GGA-PBEsol run on Mg2ZnO3 [P-3m1], +1% biaxial strain in the (0001) plane finished: volume = 9.6 Å³ per atom
AM05 run on As2 In3 Sb1 [Pm, #6] (remark: doubtful: it includes the strain energy of another functional's geometry) finished: formation energy = -0.18 eV per atom
GGA-PBE run on delafossite copper aluminum dioxide [R-3m, #166] finished: volume = 10.3 Å³ per atom; vs observed: volume = 10.04 Å³/atom (diffraction)
LDA run on K2 Nb1 O6 Ta1 [P4/mmm, #123] finished: bulk modulus = 212 GPa
GGA-PBE run on Cd3 Mg3 S8 Zn2 [C2/m, #12], under 1.5 GPa finished: longest distance from Zn to its first shell of neighbours = 2.610 Å, change in volume = -1.891 %
MS2 run on In1 Sb1 Te3, atomically thin sheet, in-plane εxx = εyy = +1.6% finished: computed smallest direct gap = 1.079 eV
MACE-MPA-0 (machine-learned potential) run on Li2 N4 Sb1 Ta1 [C2/m, #12] finished: bulk modulus = 110 GPa
GW (G0W0 from PBE) run on dilithium oxide [Fm-3m, #225] finished: computed smallest direct gap = 7.966 eV
GGA-PBE run on H1 Na1 O4 Te1 [P2_1/c, #14] finished: electron effective mass = 0.59 electron masses
GGA-PBEsol run on Cs2 I6 Pd1 [I4/mmm, #139] (remark: doubtful: the gap is so narrow that the bands may be inverted) finished: electron effective mass = 0.14 electron masses
GGA-PBE run on Ge2 Hf1 O6 Sn1 [P4/mmm, #123] finished: formation energy = -1.59 eV per atom
rev-vdW-DF2 run on C4 Pt1 Si4 Sn1 [R3m, #160] (remark: doubtful: the gap is so narrow that the bands may be inverted) finished: electron effective mass = 1.00 electron masses
GGA-PBEsol run on GaSc3O6 [R3] finished: static dielectric constant = 19.4
HSE03 run on Al1 Ga2 O6 Sc1 [R-3, #148] finished: computed band gap = 5.29 eV
GGA-PBEsol run on Ga1 O6 Sb1 Sr2 [P4/mcc, #124] finished: energy relative to the I4/m order = 30.95 meV/atom
r²SCAN run on anatase (titanium(IV) oxide), -3% isotropic strain within the (100) plane finished: volume = 11.0 Å³ per atom; vs observed: unstrained TiO2 (I41/amd): volume = 11.35 Å³/atom (298 K, diffraction)